DFT results

At the r2SCAN+rVV10 level, half-Heusler YNiBi (-3% equibiaxial strain in (001)) shows an atomic volume of 21.1 Å^3/atom.
At the DFT (PBE) level, SrGa4 in I4/mmm shows a density of states N(E) averaged over approximately EF ± 0.2 eV of 0.254 states/eV per atom, an unscreened plasma energy averaged over polarisation directions of 4.562 eV, an intraband plasma frequency ωp (E ∥ ab) of 5.152 eV, a Drude plasma energy ħω_p along the c axis of 3.058 eV, a mean ρ0 × λ over crystal directions of 23.34 10⁻¹⁶ Ω m² and an in-plane ρλ product of 18.98 10⁻¹⁶ Ω m².
At the DFT-LDA level, beta-tin (remark: doubtful) shows an E − E(Pm-3m) of -50.17 meV atom⁻¹.
According to AM05, ferroelectric orthorhombic hafnium oxide has an electron effective mass of 1.82 m0.
At the DFT (PBEsol) level, a 2D slab of sodium tetraiodoindate shows an electron affinity of 4.78 eV.
At the MACE-MPA-0 (machine-learned potential) level, silver tellurite in #28 (remark: doubtful: it includes the strain energy of another functional's geometry) shows a formation energy from the elements of -0.64 eV atom⁻¹.
At the PET-OMat-S (machine-learned potential) level, B11 ZrAg shows a bulk modulus B0 of 99 GPa.
At the rev-vdW-DF2 level, Sn4SSe3 in Pmm2 shows an atomic volume of 26.1 Å^3/atom.
According to AM05, HfRe2 in #194 has a density of states N(E) averaged over approximately EF ± 0.4 eV of 0.861 states/eV per atom.
According to rev-vdW-DF2, TiMo2AlCo8 in #156 has a magnetization M of 0.32 Bohr magnetons per atom.
At the DFT (PBEsol) level, Zr3Sn in #225 (+4.5% [111] uniaxial strain, lateral dimensions fixed) shows a lowest zone-centre optic mode frequency (negative when imaginary) of 101.3 cm-1.
According to DFT-LDA, Hf2Zr2TiN5 in #107 has an atomic volume of 11.0 Å^3/atom.
According to DFT (PBEsol), TiAl2 in #139 has a density of states N(E) averaged over approximately EF ± 0.2 eV of 0.533 states/eV per atom and a Fermi-surface average of vF of 4.496 10⁵ m/s.
At the Stillinger-Weber (force field) level, a 2D slab of W2Se3Te (uniaxially strained in-plane by +1.5%, normal to a shortest lattice vector) shows an energy difference ΔE with respect to the unstrained lattice of 2.542 meV atom⁻¹ and a uniaxial membrane stress (negative in compression) of 1.667 N/m.
According to SCAN, fcc nickel has a density of states N(E) averaged over approximately EF ± 0.2 eV of 1.174 states/eV per atom, a Fermi-surface average of vF of 3.649 10⁵ m/s, a spin polarization ratio near the Fermi energy of -76.30 %, a Voigt–Reuss–Hill shear modulus of 122.8 GPa, an E_VRH of 317.1 GPa and a stiffness matrix element C11 of 346.6 GPa. Measurements on it find a shear modulus of 80 GPa, a Young's modulus of 199.5 GPa (soft) and a C11 of 248.1 GPa (fcc, 298 K).
At the r2SCAN meta-GGA level, Na2TaNbO6 in #225 (+2% [110] uniaxial strain, lateral dimensions fixed) (remark: doubtful) shows a harmonic mean of the directional hole effective masses of 1.621 m0.
At the PBEsol+U level, zirconia in #137 shows an atomic volume of 11.1 Å^3/atom. In the lab, it shows a volume of 11.13 Å³/atom (diffraction).
At the PET-MAD-S 1.6 (machine-learned potential) level, AgCu2Sn in #225 (+1.5% equibiaxial strain in (111)) shows an energy difference ΔE with respect to the unstrained lattice of 4.252 meV atom⁻¹ and an average in-plane stress (tensile positive) of 2.875 GPa.
At the PW91 level, LiScHf2O6 in #25 (remark: doubtful) shows a harmonic mean of the directional hole effective masses of 5.385 m0.
At the DFT (PBEsol) level, Rb4ZrSe4 in #215 (in the Rb4TiSe4 lattice) shows a Voigt–Reuss–Hill shear modulus of 8.34 GPa, an E_VRH of 22.07 GPa, a stiffness matrix element C11 of 38.41 GPa, a stiffness matrix element C12 of 12.12 GPa and a stiffness matrix element C44 of 6.09 GPa.
At the GFN1-xTB (tight binding) level, WMoS2Se2 in #6 shows a lowest zone-centre optic mode frequency (negative when imaginary) of 23.24 cm-1.
According to PBE0, hawleyite (cadmium sulfide) (+3% (001) biaxial strain, out-of-plane dimension fixed) has a computed band gap of 2.27 eV. As measured, unstrained CdS (sphalerite, F-43m) has a band gap of 2.42 eV (298 K).
According to r2SCAN meta-GGA, Sr2SnPbO6 in #225 has a crystallographic density Dx of 6.938 g/cm^3, an average distance from each atom to its closest neighbor of 2.220 Å, a unit cell dimension a of 8.300 Å and a Sn-site bond length averaged over the 6 nearest neighbours of 2.031 Å.
According to DFT-LDA, Zn3SiO5 in #129 (+0.5% equibiaxial strain in (001)) has an electron effective mass of 0.27 m0.